| Compound | Symmetry | Theory | Remark | Result | experiment |
|---|---|---|---|---|---|
| cubic TiSnF6 (titanium tin fluoride) | P-43m | DFT (r2SCAN) | - | calculated least direct gap 3.32 eV | - |
| orthorhombic LaYO3 (lanthanum yttrium oxide) | Pnma | hybrid DFT (HSE06) | - | calculated least direct gap 3.92 eV; calculated band gap with spin-orbit coupling 3.91 eV; density 6.46 g/cm³; energy above competing phases 115 meV/atom | - |
| YIn2(BO3)3 | P-3c1 | hybrid DFT (HSE06) | - | calculated least direct gap 5.73 eV; calculated band gap with spin-orbit coupling 5.27 eV; density 5.01 g/cm³; energy above competing phases 12 meV/atom | - |
| rhombohedral As3 Cu1 O12 Zr2 | R-3c | hybrid DFT (HSE06) | - | calculated least direct gap 3.42 eV | - |
| RbB4CN3 | P63/mmc | hybrid DFT (HSE06) | - | calculated least direct gap 2.31 eV; calculated band gap with spin-orbit coupling 2.31 eV | - |
| tetragonal PbO (lead(II) oxide) | I4/mmm | hybrid DFT (HSE06) | - | calculated least direct gap 2.69 eV; calculated band gap with spin-orbit coupling 2.62 eV | PbO (P4/nmm): smallest direct gap = 2.84 eV (300 K, optical absorption); PbO (α-PbO litharge, tetragonal, P4/nmm): band gap = 1.92 eV |
| tetragonal Ba1 N1 Nd1 O1 | P4/nmm | DFT (r2SCAN) | 4f levels left out | calculated least direct gap 0.72 eV | - |
| monoclinic SrSnAs2 (strontium tin arsenide) | P21/c | DFT (r2SCAN) | - | calculated least direct gap 0.85 eV | - |
| tetragonal Ba2 Ga1 O3 P1 Zn1 | P4/nmm | HSE06+D3 | - | calculated least direct gap 1.32 eV; density 6.24 g/cm³ | - |
| Ag4Zn4Sn3O12 | R3m | hybrid DFT (HSE06) | - | calculated least direct gap 1.00 eV; calculated band gap with spin-orbit coupling 0.93 eV; density 6.29 g/cm³; energy above competing phases 80 meV/atom | - |
| delafossite LuAgO2 | - | hybrid DFT (HSE06) | - | calculated least direct gap 4.37 eV; calculated band gap with spin-orbit coupling 3.47 eV | - |
| tetragonal Ge1 In4 Te4 | I-4 | hybrid DFT (HSE06) | - | calculated least direct gap 1.30 eV | - |
| trigonal Hf4 K1 La3 O24 Sb2 Te2 | P-3 | hybrid DFT (HSE06) | - | calculated least direct gap 5.15 eV | - |
| monoclinic Ca2 N8 Si5 | Cc | hybrid DFT (HSE06) | - | calculated least direct gap 4.89 eV; density 3.07 g/cm³; energy above competing phases -44 meV/atom | - |
| BaSi2Te5 | Fd-3m | hybrid DFT (HSE06) | - | calculated least direct gap 1.72 eV; calculated band gap with spin-orbit coupling 1.63 eV | - |
| trigonal B2 O6 V3 | P-31c | hybrid DFT (HSE06) | - | calculated least direct gap 3.59 eV; density 4.22 g/cm³; energy above competing phases 35 meV/atom | - |